crystal	space group	system	theory	remark	result	measured
(11-20)-oriented Y3AsS2 surface	P-3m1, trigonal	slab thickness = 5.9 Å	LDA	-	density of electronic states g(E) within roughly 0.2 eV on either side of the Fermi level 0.390 states/eV per atom	-
Mg3LaAl8	P3	neutral Al vacancy (site 1 of 4), 36-atom cell	HSE06	-	density of electronic states g(E) within roughly 0.4 eV on either side of the Fermi level 0.380 states/eV per atom	-
γ-InSe	R3m	sheet, 1 layer	G0W0+BSE	-	binding energy of the lowest Q = 0 exciton 0.515 eV	-
(010)-oriented Pb2SnSe3 surface	Cmmm, orthorhombic	slab thickness = 9.1 Å	WC	-	CBM depth below vacuum 3.9 eV	-
V5MoRu2C2N2	C2, monoclinic	-	SevenNet-l3i5 (machine-learned potential)	-	enthalpy of formation -0.4 eV per atom	-
AuCuNi3Sn2	P1, triclinic	-	PBEsol	-	density of electronic states g(E) within roughly 0.4 eV on either side of the Fermi level 0.668 states/eV per atom	-
Nb2Sn3S6Se4	Cm	sheet, 1 layer	HSE06+D3(BJ)	-	CBM depth below vacuum 5.3 eV	-
InAu2Sb	R-3m	(11-20) surface, 4.2 Å film	PBEsol+D3	-	work function 4.1 eV	-
Pd2SnSe3	P-3, trigonal	-	HSEsol	-	density of electronic states g(E) within roughly 0.4 eV on either side of the Fermi level 0.436 states/eV per atom	-
NpOSe	P4/nmm, tetragonal	neutral O vacancy, simulation box of 24 atoms	PBEsol+SOC	-	density of electronic states g(E) within roughly 0.4 eV on either side of the Fermi level 1.561 states/eV per atom; net magnetic moment of the simulation cell (spin only) 23.08 μ_B; largest atomic spin magnetic moment 2.965 μ_B; highest atom-resolved orbital moment mL in absolute value 2.492 μ_B	-
TiTa2NbC4	P4mm, tetragonal	-	PBEsol	-	wavenumber of the lowest-lying optical phonon at the Brillouin zone centre (negative if imaginary) 125.6 cm^-1	-
TaCrAlC	P63mc, hexagonal	-	HSE06	doubtful: the cells may be in different spin or electronic states, so their differences needn't come from the stated change	density of electronic states g(E) within roughly 0.2 eV on either side of the Fermi level 0.333 states/eV per atom	-
Mo2PtAl9	R3, rhombohedral	Ga at the Al position (site 3 of 5), on 1 of 36 sublattice sites	SOGGA	-	density of electronic states g(E) within roughly 0.4 eV on either side of the Fermi level 0.400 states/eV per atom	-
CrAsSe	P213	-	HSE06	-	theoretical maximum bandgap in the neighbourhood of the Fermi energy 1.511 eV; theoretical ε(lowest unoccupied) − ε(highest occupied) 1.511 eV; largest atomic spin magnetic moment 3.179 μ_B	-
MoNiB2	Pnma, orthorhombic	neutral Ni vacancy, simulation box of 32 atoms	PBEsol	-	density of electronic states g(E) within roughly 0.4 eV on either side of the Fermi level 0.301 states/eV per atom	-
CaZn2Sb2	Amm2, orthorhombic	P at the Sb position (8-fold site), on 1 of 12 sublattice sites	r2SCAN+SOC	-	density of electronic states g(E) within roughly 0.4 eV on either side of the Fermi level 0.094 states/eV per atom	-
(101)-oriented La2Ni2Ag surface	P4/mbm, tetragonal	slab thickness = 10.1 Å	HSE06	-	work function 2.7 eV	-
TaNbW2	P4/mmm, tetragonal	Hf at the Ta position, on 1 of 8 sublattice sites	TASK	-	density of electronic states g(E) within roughly 0.4 eV on either side of the Fermi level 0.753 states/eV per atom	-
(001)-oriented CoNi surface	Pnma, orthorhombic	slab thickness = 9.9 Å	HSE03	-	largest atomic spin magnetic moment 2.295 μ_B	-
A15 Mo3Pt	Pm-3n, cubic	W at the Mo position, on 1 of 24 sublattice sites	rMS-RPBEl	doubtful: it includes the strain energy of another functional's geometry	substitution energy E_sub 0.1 eV	-
1T-ZrTe2	P-3m1, trigonal	Na at the Zr position, on 1 of 9 sublattice sites	optB88-vdW	-	density of electronic states g(E) within roughly 0.4 eV on either side of the Fermi level 0.390 states/eV per atom	-
FeSi2	Fm-3m	(110) surface, 5.7 Å film	LDA	-	work function 4.9 eV	FeSi2 (Cmce): work function = 4.7 eV (film, ultraviolet photoelectron spectroscopy)
SnReS4	Pmma, orthorhombic	-	rev-vdW-DF2	-	volume per atom 20 A^3/atom	-
PdAu4InSn2	Pm, monoclinic	-	BEEF-vdW	-	density of electronic states g(E) within roughly 0.4 eV on either side of the Fermi level 0.327 states/eV per atom	-